Computed values

compound; symmetry; case; functional; remark; calculated energy gap [eV]; experimental value
trigonal AlB3N4; P3m1; -1% isotropic strain within the (11-20) plane; HSE06 hybrid DFT; -; 4.87; -
sillimanite (Al2SiO5); -; -; HSE06@PBE; -; 7.08; band gap 9.1 eV (single crystal, XPS valence edge plus core-level electron energy loss onset)
hexagonal GST147; -; +2% isotropic strain within the (0001) plane; DFT-LDA; doubtful: the gap is so narrow that the bands may be crossed or inverted; 0.05; GeSb4Te7 (amorphous): optical gap 0.5 eV (film, optical transmission)
orthorhombic LiBiI4; Imma; +0.5% isotropic strain within the (001) plane; PBE+D3(BJ); -; 1.70; -
ilmenite-type manganese metastannate; R-3; (0001) in-plane biaxial strain of +3%, no out-of-plane cell relaxation; GGA-PBEsol; -; 0.00; -
Zn2InAl3O8; R-3m; -; SCAN; -; 3.39; -
zinc-blende zirconium(IV) carbide; -; -; GGA-PBE; -; 0.49; -
monoclinic K2S2O4ClF; Pm; -; HSE06@PBE; -; 2.77; -
rhombohedral MgZnGe2O6; R3; -; HSE06@PBE; -; 4.89; -
rhombohedral SrPbAsI; R3m; -; r2SCANh; -; 1.99; -
rhombohedral BiSbSe3; R3m; -; r2SCAN meta-GGA; -; 0.32; -
cubic LaB6 (lanthanum hexaboride); Pm-3m; uniaxially strained by +1.5% along [001]; SCAN; -; 0.00; -